First-principles data

cubic ThIr2 in Fd-3m, #227 was studied in PBEsol, where its formation energy equals -0.80 eV/atom. In experiments on ThIr2 (Fd-3m), the formation enthalpy is -0.8084 eV/atom (high-temperature direct synthesis calorimetry).
Within PBE+U, orthorhombic Gd3GeSi in Cmmm, #65 is found to have a formation energy of -0.70 eV/atom.
Within LDA, monoclinic ZnTiMoO6 in Cm, #8 is found to have a formation energy of -2.51 eV/atom.
Within LDA, Al5BP6 in Cm (remark: doubtful: it includes the strain energy of another functional's geometry) is found to have a formation energy of -0.49 eV/atom.
Within LAK, Pb2Sn3C5 in C2 (remark: doubtful: it includes the strain energy of another functional's geometry) is found to have a formation energy of 1.01 eV/atom.
tetragonal Nb4WSi in P4/mcc, #124 was studied in PBEsol, where its formation energy equals -0.06 eV/atom.
rhombohedral ZrSi2N4 in R3m, #160 was studied in rev-vdW-DF2 (remark: doubtful: it includes the strain energy of another functional's geometry), where its formation energy equals -1.01 eV/atom.
Within rev-vdW-DF2, hexagonal ordered Mo0.5W0.5O2 in P-6m2, #187 is found to have a formation energy of -2.07 eV/atom.
Within PBE, ScGaAl4N6 in Cm (remark: doubtful: it includes the strain energy of another functional's geometry) is found to have a formation energy of -1.23 eV/atom.
Within SCAN, orthorhombic Y2Re4SnGeC2 in Amm2, #38 (remark: doubtful: it includes the strain energy of another functional's geometry) is found to have a formation energy of -0.22 eV/atom.
monoclinic Ta2NbPN2 in Pm, #6 was studied in LDA (remark: doubtful: it includes the strain energy of another functional's geometry), where its formation energy equals -1.26 eV/atom.
Within MACE-MPA-0 (machine-learned potential), Ti4SiGe3 in Cm is found to have a formation energy of -0.47 eV/atom.
Within LDA, tetragonal GeSb2Se4 in I-4m2, #119 is found to have a formation energy of -0.12 eV/atom.
cubic VCo2Pb in Fm-3m, #225 was studied in PBE, where its formation energy equals 0.27 eV/atom.
Within r2SCAN, orthorhombic ScNbB2 in Pmc21, #26 is found to have a formation energy of -0.66 eV/atom.
orthorhombic SmFe2Zn in Pnma, #62 was studied in PBE, where its formation energy equals 0.08 eV/atom.
Within SevenNet-l3i5 (machine-learned potential), orthorhombic NiCo2Si6 in Immm, #71 is found to have a formation energy of -0.47 eV/atom.
Within PW91, tetragonal tungsten triselenide (WSe3) in P4/nmm, #129 (remark: doubtful: it includes the strain energy of another functional's geometry) is found to have a formation energy of 0.13 eV/atom.
tetragonal Ba3ZrSn2O9 in P4/mmm, #123 was studied in PBE, where its formation energy equals -2.47 eV/atom.
rhombohedral lithium hexafluoroarsenate (LiAsF6) in R-3, #148 was studied in PBEsol, where its formation energy equals -2.33 eV/atom.
tetragonal ordered Sn0.0625Ge0.0625Si0.875 in P-42m, #111 was studied in vdW-DF-C09 (remark: doubtful: it includes the strain energy of another functional's geometry), where its formation energy equals 0.04 eV/atom.
rhombohedral NiZnO2 in R-3m, #166 was studied in rev-vdW-DF2, where its formation energy equals -0.97 eV/atom.
Within SevenNet-l3i5 (machine-learned potential), monoclinic TiMoRu3Co3 in Pm, #6 is found to have a formation energy of -0.15 eV/atom.
Within PBEsol, hexagonal VGaP in P-62m, #189 is found to have a formation energy of -0.29 eV/atom.